Calculated properties

Calculations on the (100) surface of rutile-type ZrO2 [P42/mnm] (12.3 Å film) with PBEsol yield an electron affinity of 3.82 eV. Measurements on ZrO2 (phase not stated) find an electron affinity of 2.07 eV.

With HSE06, we obtain for the (0001) surface of trigonal Te [P3121] (11.9 Å film) an electron affinity of 4.89 eV. As measured, Te (P3121) has an electron affinity of 4.6 eV.

Calculations on a two-dimensional structure of Hf4PtS8Te2 with r2SCAN+rVV10 yield an electron affinity of 4.98 eV.

With PBE, we obtain for the (100) surface of Bi2O2Se [I4/mmm] (7.7 Å film) an electron affinity of 3.70 eV.

Calculations on the (110) surface of antifluorite Li2Se [Fm-3m] (4.3 Å film) with r²SCAN yield an electron affinity of 1.70 eV.

With PBEsol, we obtain for wurtzite InSb(10-10) surface (12.0 Å film) an electron affinity of 3.99 eV. As measured, InSb (F-43m) has an electron affinity of 4.69 eV.

Calculations on the (001) surface of rock-salt ScN [Fm-3m] (11.3 Å film) with PBE yield an electron affinity of 3.52 eV.

With PBEsol, we obtain for Pb3S2Se(110) surface [No. 139] (12.0 Å film) an electron affinity of 3.42 eV.

With HSE06, we obtain for neutral V_{Se} in a sheet of WSe2 (36-atom cell) (remark: doubtful) an electron affinity of 3.73 eV.

With LAK, we obtain for a two-dimensional structure of GeSe an electron affinity of 3.12 eV.

Calculations on a sheet of GeAsSe [Pnna] (1 layer) with LDA yield an electron affinity of 3.67 eV.

With LDA, we obtain for PbCdTe2(11-20) surface [No. 166] (4.4 Å film) an electron affinity of 4.17 eV.

Calculations on rutile GeO2(100) surface [No. 136] (8.9 Å film) with PBE+D3 yield an electron affinity of 6.16 eV.

Calculations on a sheet of MoSeTe [P-3m1] (1 layer) with LDA (remark: doubtful) yield an electron affinity of 4.20 eV.

Calculations on c-BN(110) surface (7.7 Å film) with PBE0@PBE yield an electron affinity of 3.29 eV. In the lab, BN (cubic, F-43m) shows an electron affinity of -0.3 eV.

With PBEsol, we obtain for Fe_{Mo} in a sheet of MoSe2 (25% Fe) an electron affinity of 4.56 eV.

Calculations on a two-dimensional structure of NaNbCl6 [No. 14] (1 layer) with PBE+D3(BJ) yield an electron affinity of 5.35 eV.

Calculations on rock-salt CaSe(110) surface (12.5 Å film) with PBEsol yield an electron affinity of 2.66 eV. In the lab, CaSe (Fm-3m) shows an electron affinity of 2.32 eV (temperature dependence of conductivity and thermionic emission).

Calculations on a two-dimensional structure of WMoTe4 [No. 59] (1 layer) with rev-vdW-DF2 yield an electron affinity of 3.89 eV.

Calculations on MgCdTe2(11-20) surface [No. 156] (9.2 Å film) with r²SCAN yield an electron affinity of 3.39 eV.

With HSE06, we obtain for ScCu2InO4(11-20) surface [No. 164] (8.1 Å film) an electron affinity of 3.21 eV.

With PBE, we obtain for the (11-20) surface of Ge3C [R3m] (3.6 Å film) an electron affinity of 4.00 eV.

With r²SCAN, we obtain for GeS2(10-11) surface [No. 154] (8.0 Å film) an electron affinity of 5.54 eV.

With PBEsol, we obtain for Ga2Al3P2As3(11-20) surface [No. 160] (7.9 Å film) an electron affinity of 4.30 eV.

Calculations on a two-dimensional structure of TiSe2 with r²SCAN yield an electron affinity of 5.60 eV.

Calculations on a two-dimensional structure of ZrSnS4 [No. 10] (4 layers) with HSE03 yield an electron affinity of 6.31 eV.

With HSE06@PBE, we obtain for a two-dimensional structure of GaTe [No. 160] (1 layer) an electron affinity of 3.54 eV.

Calculations on β-Ga2O3(100) surface (17.9 Å film) with WC yield an electron affinity of 5.14 eV. In experiments on the (100) surface of Ga2O3 (C2/m), the electron affinity is 4 eV (single crystal, (100) face, photoemission spectroscopy).

Calculations on a sheet of Hf3S5Te [Cm] (2 layers) with r2SCAN+rVV10 (remark: doubtful) yield an electron affinity of 5.02 eV.

Calculations on BaZrO2(11-20) surface [No. 160] (5.6 Å film) with PBE yield an electron affinity of 2.04 eV.

With revPBE, we obtain for cuprite-type Ag2O(111) surface (5.4 Å film) an electron affinity of 4.57 eV.

With PBE+D3(BJ), we obtain for a two-dimensional structure of Ga2TeSe [No. 164] (3 layers) (remark: doubtful) an electron affinity of 3.98 eV.